DFT results

Compound & Space group & System & Theory & Volume per atom [A^3/atom] & measured \\
\hline
tetragonal GeSb2Se4 & No. 119 & - & MACE-MPA-0 (machine-learned potential) & 27 & - \\
Pt & - & -1.5% biaxial strain in the (001) plane & rev-vdW-DF2 & 15 & unstrained Pt (Fm-3m): volume 15.09 Å³/atom (diffraction) \\
tetragonal Ni2CoSi6 & No. 139 & - & GFN1-xTB (tight binding) & 14 & - \\
hexagonal CuAl & No. 187 & +1% uniaxial strain along [1-100] & EAM (force field) & 13 & unstrained CuAl (C2/m): volume 14.03 Å³/atom (diffraction) \\